First-principles data

Task: estimate the DFT-PBE result for rhombohedral Mg2SnSiO6 [R3, no. 146].
Answer: calculated band gap 3.38 eV

Q: What does r2SCANh give for tetragonal MgF2?
A: The calculated band gap is 9.02 eV.
When MgF2 (P42/mnm) is measured, the band gap is 12.0 eV.

Task: estimate the DFT-PBEsol result for tetragonal MgSO4 [I-4, no. 82].
Answer: calculated band gap 5.67 eV

Q: What does WC give for NbO2 [C2/m] (+2.4% biaxial strain in the (100) plane, other dimensions held)?
A: The calculated band gap is 0.00 eV.
Experimentally, unstrained NbO2 (I41/a) has a band gap of 0.88 eV.

Q: What does HSEsol give for tetragonal Pt2NI [P-4m2, no. 115]?
A: The calculated band gap is 0.00 eV.

Q: What does DFT (LDA) give for beta-Nb3Br8 (remark: doubtful: the gap is so narrow that the bands may be crossed or inverted)?
A: The calculated band gap is 0.05 eV.
When it is measured, the optical gap is 0.37 eV (layer-dimerized low-temperature phase, single crystal, FTIR transmission spectroscopy).

Task: estimate the DFT-PBEsol result for monoclinic ZrWO5 [Pm, no. 6].
Answer: calculated band gap 0.78 eV

Q: What does rSCAN give for orthorhombic CeNi4Sn [Cmmm, no. 65]?
A: The calculated band gap is 0.00 eV.

Q: What does DFT-HSE06 give for cubic ordered Al0.25Ga0.75N [P-43m, no. 215] (with the lattice vectors of Sc3AlN4)?
A: The calculated band gap is 2.16 eV.
When Al0.25Ga0.75N (alloy) is measured, the optical gap is 4.2 eV (film, nanostructure, 10 K, approximate absorption edge, waveguide layer in GaN quantum dot heterostructure, photoluminescence excitation).

Q: What does DFT-HSE06 give for a two-dimensional crystal of Sn4SSeTe2?
A: The calculated band gap is 0.93 eV.

Task: estimate the DFT-HSE06 result for trigonal HfTi4S5Se5 [P3m1, no. 156].
Answer: calculated band gap 0.00 eV

Q: What does DFT-HSE06 give for rhombohedral InCrO3 [R3c, no. 161]?
A: The calculated band gap is 3.50 eV.

Q: What does HSE06@PBE give for MgIn2GeO6 [P-6m2] (at 8 GPa)?
A: The calculated band gap is 1.70 eV.

Task: estimate the PBE+D4 result for orthorhombic ZnGa2S4 [Aem2, no. 39].
Answer: calculated band gap 1.99 eV

Q: What does HSE06@PBE give for tetragonal KLiSnN2 [P-4m2, no. 115] ((100) in-plane biaxial strain of -0.5%)?
A: The calculated band gap is 1.56 eV.

Q: What does DFT-r2SCAN give for rock salt AgBr [Fm-3m, no. 225] (under an applied pressure of 4 GPa)?
A: The calculated band gap is 1.25 eV.
As measured, AgBr (Fm-3m) at ambient pressure has a band gap of 2.5 eV (powder, UV-vis diffuse reflectance).

Q: What does DFT-PBE give for a sheet of MoSSe (-1% biaxial strain in its plane)?
A: The calculated band gap is 1.72 eV.

Task: estimate the DFT-PBE result for monoclinic Hf3Si3N8 [Pm, no. 6] (with the lattice vectors of Ge3Si3N8) (remark: doubtful: a control may not isolate what it is meant to, or may not be quite as described).
Answer: calculated band gap 1.39 eV

Q: What does GFN1-xTB (tight binding) give for WSSe [Cm] (-1.6% biaxial strain in the (100) plane)?
A: The calculated band gap is 1.47 eV.
In the lab, WSSe (P3m1) shows an optical gap of 1.9 eV (film, 1 layer, 0 K, photoluminescence).

Task: estimate the DFT-PBEsol result for rhombohedral Ti2TaNbCo8 [R3m, no. 160] (+3% uniaxial strain parallel to [11-20]).
Answer: calculated band gap 0.00 eV

Q: What does DFT-HSE06 give for tetragonal Ca2TiRuO6 [I4/m, no. 87]?
A: The calculated band gap is 0.00 eV.

Q: What does GFN1-xTB (tight binding) give for a two-dimensional crystal of TiSe2 (in-plane ε_xx = ε_yy = -1.2%)?
A: The calculated band gap is 0.00 eV.

Task: estimate the PBEsol0 result for rhombohedral Cs4PtPd [R-3m, no. 166].
Answer: calculated band gap 1.63 eV

Q: What does DFT-PBE give for PtNi3GeSi3 [Pm] (+2% uniaxial strain along [100])?
A: The calculated band gap is 0.00 eV.

Task: estimate the DFT (LDA) result for hexagonal PtZn [P63/mmc, no. 194] (with the lattice vectors of PtSn).
Answer: calculated band gap 0.00 eV

Q: What does GW (G₀W₀@PBE) give for CsCl-type RbBr [Pm-3m]?
A: The calculated band gap is 6.49 eV.
Experiment gives RbBr (NaCl structure, Fm-3m) a band gap of 7.2 eV.

Task: estimate the DFT-PBE result for KBiZr2O6 [Amm2] (at 8 GPa).
Answer: calculated band gap 3.63 eV

Task: estimate the HSE06@PBE result for wurtzite SiGe [P63mc] (at 4 GPa).
Answer: calculated band gap 0.85 eV
Measurements on Si0.5Ge0.5 (alloy, amorphous) find an optical gap of 1.43 eV (film, hydrogenated a-Si,Ge:H, about 50 at.% Ge, magnetron sputtered, Tauc plot).

Task: estimate the rSCAN result for B2 PdIn (under an applied pressure of 7.5 GPa).
Answer: calculated band gap 0.00 eV
In the lab, PdIn (B2, Pm-3m) at ambient pressure shows a band gap of 0 eV (a metal, no gap).

Task: estimate the DFT-r2SCAN result for rhombohedral Sn4C3Ge [R3m, no. 160].
Answer: calculated band gap 0.00 eV

Q: What does DFT-HSE06 give for AlN [F-43m]?
A: The calculated band gap is 4.58 eV.
As measured, AlN (F-43m) has a band gap of 5.34 eV (zincblende).

Task: estimate the DFT-PBEsol result for Pb3CdSn2S6 [Cmmm] (+1.5% biaxial strain in the (100) plane, other dimensions held).
Answer: calculated band gap 0.00 eV